Within r²SCAN, Te3SeO8 (C2) (under 2 GPa pressure) is found to have an atomic volume of 14 Å³/atom. In experiments on Te3SeO8 (P-1) at ambient pressure, the volume is 14.64 Å³/atom (diffraction).
Within r²SCAN+D3(BJ), HfSSe (P3m1) (under 8 GPa pressure) is found to have an atomic volume of 21 Å³/atom.
ScSbCr2O6 (R3) was studied in r²SCAN (remark: not the ground state), where its atomic volume equals 11 Å³/atom.
NbSnS4 (C2/m) was studied in HSE06+D3(BJ), where its atomic volume equals 20 Å³/atom.
Within AM05, RhCdIn (Imma) is found to have an atomic volume of 21 Å³/atom.
Within HSE12s, VIr (C2/m) is found to have an atomic volume of 13 Å³/atom. As measured, VIr (P4/mmm) has a volume of 13.79 Å³/atom (diffraction).
Within LDA, Cd2MnI6 (P-31m) is found to have an atomic volume of 33 Å³/atom.
Within PBEsol, LaAlCO (P63mc) is found to have an atomic volume of 15 Å³/atom.
Within r²SCAN+rVV10, NiPd2O4 (Cmmm) is found to have an atomic volume of 11 Å³/atom.
CaMgBiCl (R-3m) was studied in PBEsol+D3, where its atomic volume equals 27 Å³/atom.
Within PBEsol, K2PbSe2O8 (R-3m) (-2.4% (11-20) biaxial strain) is found to have an atomic volume of 15 Å³/atom.
Within PET-MAD-S 1.6 (machine-learned potential), V (vanadium metal) (Fd-3m) is found to have an atomic volume of 14 Å³/atom. When V (Im-3m) is measured, the volume is 13.82 Å³/atom (diffraction).